C6H8CoO4 (C2/c): calculated and measured properties

### Volume
| source | value | notes |
|---|---|---|
| r²SCAN+rVV10 | 8.88 Å³/atom | calculated |
| measured | 9.14 Å³/atom | 120 K, diffraction |